DFT results

At the r²SCAN+U level, Ba3Mn2O8 in R-3m shows a volume of 15.6 A^3/atom. As measured, Ba3Mn2O8 (R-3m) has a volume of 15.53 Å³/atom (295 K, diffraction). According to r2SCAN, YNiHg in Cmcm has a volume of 20.2 A^3/atom. According to r2SCAN, Pr15TmI16O80 in C2 has a volume of 14.8 A^3/atom. At the r2SCAN level, NiCoCr4S8 in F-43m shows a volume of 17.2 A^3/atom. According to r²SCAN+rVV10, pyrite-type CdSe2 in Pa-3 has a volume of 24.4 A^3/atom. According to HSE06, Pb2HfTiO6 in I4mm has a volume of 13.4 A^3/atom. At the r²SCAN+rVV10 level, scheelite SrWO4 in I41/a shows a volume of 14.4 A^3/atom. According to r2SCAN, Zr6O in P2221 has a volume of 20.4 A^3/atom.